* Zr3O4S2 in I4/mmm: r2SCAN meta-GGA calculated band gap 1.99 eV
* Ag2SrSiS4 in I-42m: r2SCAN+rVV10 calculated band gap 1.13 eV; vs lab value: band gap 2.08 eV (tetragonal Ag2BaGeS4 type, powder, diffuse reflectance)
* PrAuSn in P6_3mc: HSE06 hybrid DFT (remark: 4f levels left out) calculated band gap 0.00 eV
* LiAsSe2 in P2_1/c: HSE06 hybrid DFT calculated band gap 2.53 eV; vs lab value: LiAsSe2 (Cc): band gap 1.11 eV (powder)
* Mg2TcO4 in Imma: HSE06 hybrid DFT calculated band gap 3.16 eV
* LiScO2 in I41/amd: DD-r2SCANH calculated band gap 6.95 eV
* KAu3S2 in P-3m1: an optimally tuned hybrid with spin-orbit coupling calculated band gap 2.40 eV
* Zn3Al2Te6 in Pmm2: HSEsol calculated band gap 1.52 eV
* HgB2S4 in I-4: r2SCAN meta-GGA calculated band gap 1.90 eV
* CsRb2F6 in Immm: PBE0 calculated band gap 5.31 eV
* Li2SiO3 in Cc: r2SCAN0 calculated band gap 8.45 eV
* Cs2NiSb2 in I4/mmm: r2SCAN meta-GGA calculated band gap 0.00 eV